Crystal; Case; Theory; Theoretical band-gap energy [eV]; expt.
alpha-BiTaO₄; start: r²SCAN; GW (G₀W₀@r²SCAN); 4.64; BiTaO4 (P-1): band gap = 3.06 eV (powder, UV-vis diffuse reflectance)